{"formula": "AuInTe2", "sg": "P1", "case": "biaxially strained by +1.6% in the (001) plane, cell otherwise fixed", "xc": "HSE06", "calculated smallest direct gap [eV]": 1.619, "energy relative to the unstrained structure [meV/atom]": 2.910, "mean in-plane stress σ∥ (positive = tensile) [GPa]": 0.831}
{"formula": "K4InI3Br2", "sg": "C2/m", "case": "+1% uniaxial strain along [010]", "xc": "HSE06", "calculated smallest direct gap [eV]": 3.406}
{"formula": "Rh2Ga2Ge", "sg": "P-3m1", "xc": "PBEsol+SOC", "average DOS within approximately ±0.2 eV of the Fermi level [states/eV per atom]": 0.532}
{"formula": "MgTiZn6", "sg": "P4/mmm", "xc": "HSE06", "average DOS within approximately ±0.2 eV of the Fermi level [states/eV per atom]": 0.450}
{"formula": "S2Se4Ta2W", "sg": "Cm", "xc": "rVV10", "remark": "without LO-TO splitting", "top zone-centre optical mode [cm-1]": 373}
{"formula": "SrMgCu2Si2", "sg": "P-3m1", "xc": "HSEsol", "V/N [Å³ per atom]": 18.0}
{"formula": "CHfN2Ti3", "sg": "Imm2", "xc": "r2SCAN", "density ρ [g/cm³]": 7.281, "mean NN distance [angstrom]": 2.103, "a-axis lattice constant [angstrom]": 4.308, "b lattice parameter [angstrom]": 4.424, "c lattice constant [angstrom]": 8.666, "mean first-shell distance at the Ti site [angstrom]": 2.165}
{"formula": "Ag2GePSr", "sg": "I4mm", "xc": "PBEsol", "min. optical phonon freq. at Γ (imag. as negative) [cm-1]": 65.66, "ρab (phonon-limited, 300 K) [μΩ-cm]": 14.44, "phonon-limited electrical resistivity ρc at 300 K [μΩ-cm]": 15.39, "dimensionless electron–phonon coupling λel-ph": 0.233, "mean free path le of conduction electrons at 300 K [nm]": 15.02}
{"formula": "Cu2W", "sg": "P6/mmm", "case": "cell parameters taken from TiCu2", "xc": "r2SCAN", "remark": "doubtful", "ρab (phonon-limited, 300 K) [μΩ-cm]": 41.30, "phonon-limited electrical resistivity ρc at 300 K [μΩ-cm]": 21.14, "dimensionless electron–phonon coupling λel-ph": 0.593, "mean free path le of conduction electrons at 300 K [nm]": 3.464}
{"formula": "Ba2Ir2CoRhB4", "sg": "C222", "xc": "r2SCAN+rVV10", "average DOS within approximately ±0.4 eV of the Fermi level [states/eV per atom]": 0.287, "excess enthalpy over a mechanical mixture of I-4m2 BaIrRhB2 and I-4m2 BaIrCoB2 [meV/atom]": 4.002}
{"formula": "FH4K5", "sg": "C2/m", "xc": "AK13", "calculated smallest direct gap [eV]": 7.556}
{"formula": "B3P2Sb", "sg": "Imm2", "xc": "AM05", "V/N [Å³ per atom]": 13.6}
{"formula": "tin monosulfide (SnS)", "sg": "P6_3mc", "xc": "HISS", "calculated smallest direct gap [eV]": 0.921, "experimental value": "SnS (alpha-SnS, orthorhombic Pnma): smallest direct gap 1.39 eV (single crystal, 27 K, spectroscopic ellipsometry)"}
{"formula": "Ga4SeTe3", "sg": "Pm", "case": "+3% [100]/[010] shear strain", "xc": "PBEsol+D3(BJ)", "energy relative to the unstrained structure [meV/atom]": 2.303, "shearing stress [GPa]": 0.917}
{"formula": "PtRhB2", "sg": "F222", "xc": "HISS+SOC", "V/N [Å³ per atom]": 13.1}
{"formula": "Br3Cl2NbRb2Se", "sg": "Fmm2", "xc": "LDA", "E_form [eV per atom]": -1.59}
{"formula": "TiIr3", "sg": "P63/mmc", "xc": "MACE-MPA-0 (machine-learned potential)", "K0 [GPa]": 308}
{"formula": "Ru5Ta2W", "sg": "Fmm2", "xc": "PBEsol", "K0 [GPa]": 292}
{"formula": "P3Ta2", "sg": "P-6m2", "xc": "optPBE-vdW", "calculated energy gap [eV]": 0.00}
{"formula": "Ga2N", "sg": "R-3m", "xc": "PBEsol", "remark": "without LO-TO splitting", "top zone-centre optical mode [cm-1]": 343}
{"formula": "magnesium boron nitride (Mg3BN3)", "sg": "P4/mmm", "case": "biaxially strained by +3% in the (001) plane, cell otherwise fixed", "xc": "PET-OMat-S (machine-learned potential)", "min. optical phonon freq. at Γ (imag. as negative) [cm-1]": 153.2}
{"formula": "rhombohedral lanthanum gallate", "sg": "R-3c", "case": "10 GPa", "xc": "PET-OMat-S (machine-learned potential)", "mean phonon thermal conductivity κph at a temperature of 300 K [W/(m·K)]": 3.849, "lattice contribution to the thermal conductivity normal to the c axis at 300 K [W/(m·K)]": 3.558, "lattice contribution to the c-axis thermal conductivity at 300 K [W/(m·K)]": 4.432, "lattice thermal conductivity (κxx + κyy + κzz)/3 at 300 K with one isotope per element [W/(m·K)]": 3.860}
{"formula": "selenium dioxide (SeO2)", "sg": "Ima2", "xc": "r2SCAN", "remark": "doubtful: it relaxed to a cell whose proportions differ from the given one's by over 8%", "E_form [eV per atom]": -0.67, "experimental value": "SeO2 (P42/mbc): formation enthalpy -53.9 kcal/mol (298 K)"}
{"formula": "PdPtTa2", "sg": "Cmmm", "xc": "PET-OMat-S (machine-learned potential)", "min. optical phonon freq. at Γ (imag. as negative) [cm-1]": 61.05}